Simulation summary

We ran MACE-MPA-0 (machine-learned potential) on Hf$_{3}$ZnO (Cmcm) and found that its volume is 16.3 Å³/atom. In the lab, MnRhSb (F-43m) shows a volume of 19.34 Å³/atom (diffraction). When C1b MnRhSb is calculated with DFT (PBEsol), the volume is 18.1 Å³/atom. When FeCoNi$_{3}$ (Cm) is calculated with HSE06 hybrid DFT, the volume is 11.4 Å³/atom. When Lu$_{2}$TaNbO$_{8}$ (C2) is calculated with r2SCAN meta-GGA, the volume is 11.9 Å³/atom. When ordered Hf$_{0.5}$Ti$_{1.5}$P (I4mm) is calculated with SevenNet-0 (machine-learned potential), the volume is 15.4 Å³/atom. In experiments on KBiS2 (R-3m), the volume is 27.18 Å³/atom (293 K, diffraction). We ran DFT (PBEsol) on KBiS$_{2}$ (P-3m1) and found that its volume is 26.8 Å³/atom. When Mg$_{2}$CdZnO$_{4}$ (I-42m) is calculated with MACE-MPA-0 (machine-learned potential), the volume is 13.3 Å³/atom. When Sn2Te5 (C2/m) is calculated with SevenNet-l3i5 (machine-learned potential), the volume is 34.8 Å³/atom. When HfTiAs (I4/mmm) is calculated with HSE06 hybrid DFT, the volume is 17.2 Å³/atom. When Ca$_{3}$IrO$_{6}$ (R-3) is calculated with DFT (PBEsol), the volume is 13.6 Å³/atom. We ran PET-OMAD-S (machine-learned potential) on Ti$_{2}$Mo$_{3}$ (C2/m) and found that its volume is 15.4 Å³/atom. When CsSrBiBr$_{6}$ (P312) is calculated with DFT (PBEsol), the volume is 43.7 Å³/atom. We ran DFT (PBEsol) on CoPt$_{3}$Ni$_{2}$ (C2/m) and found that its volume is 12.9 Å³/atom. We ran DFT (PBEsol) on Hg$_{4}$AgPd$_{4}$ (I4/mmm) and found that its volume is 17.2 Å³/atom. We ran r2SCAN meta-GGA on CaPbCu$_{2}$As$_{2}$F$_{2}$ (Imma) and found that its volume is 17.5 Å³/atom. When Nb$_{2}$Mo$_{2}$WAl (Cm) is calculated with DFT (PBEsol), the volume is 16.1 Å³/atom. When CsK$_{3}$Li$_{2}$Sb$_{2}$ (Pm) is calculated with HSE06 hybrid DFT, the volume is 37.8 Å³/atom. Experiment gives Mo2N (I41/amd) a volume of 11.76 Å³/atom (diffraction). When Mo2N (Pmmn) is calculated with DFT (PBEsol), the volume is 11.8 Å³/atom. We ran r²SCAN+D3(BJ) on Sc$_{2}$NO (C2/c) and found that its volume is 11.0 Å³/atom. When Pd$_{4}$Cu$_{3}$In$_{2}$ (C2/m) is calculated with r2SCAN meta-GGA, the volume is 14.9 Å³/atom. We ran PET-OMat-S+D3(BJ) (machine-learned potential) on Hf$_{3}$SnS$_{8}$ (P2/m) and found that its volume is 21.9 Å³/atom. We ran MS0 on Cs$_{2}$TaBr$_{6}$ (P-3m1) and found that its volume is 36.2 Å³/atom. We ran HSE06 hybrid DFT on Na4MgGe2Se6 (C2) and found that its volume is 24.4 Å³/atom. When Sc8SnGe3N2 (Amm2) is calculated with PET-MAD-S 1.6 (machine-learned potential), the volume is 18.7 Å³/atom. When V$_{6}$CrRu (P4/mmm) is calculated with r2SCAN meta-GGA, the volume is 12.9 Å³/atom. When Nb$_{2}$Co$_{3}$Al (P6$_{3}$/mmc) is calculated with r²SCAN+rVV10, the volume is 12.9 Å³/atom. We ran r2SCAN meta-GGA on BaRuPF (P4/nmm) and found that its volume is 19.5 Å³/atom. When Cu$_{2}$HgGeS$_{3}$Se (Cm) is calculated with MACE-MPA-0 (machine-learned potential), the volume is 21.4 Å³/atom. We ran DFT (PBEsol) on IrAl$_{3}$ (P4$_{2}$/mnm) and found that its volume is 17.1 Å³/atom. We ran PET-MAD-S 1.6 (machine-learned potential) on ordered PbSe$_{0.4}$Te$_{0.6}$ (R-3m) and found that its volume is 32.9 Å³/atom. When SnPb$_{2}$Si$_{3}$C$_{4}$Ge$_{2}$ (P1) is calculated with PET-OMat-S (machine-learned potential), the volume is 17.7 Å³/atom. We ran r2SCAN meta-GGA on Mg$_{6}$ZnAl (Cmmm) and found that its volume is 20.1 Å³/atom.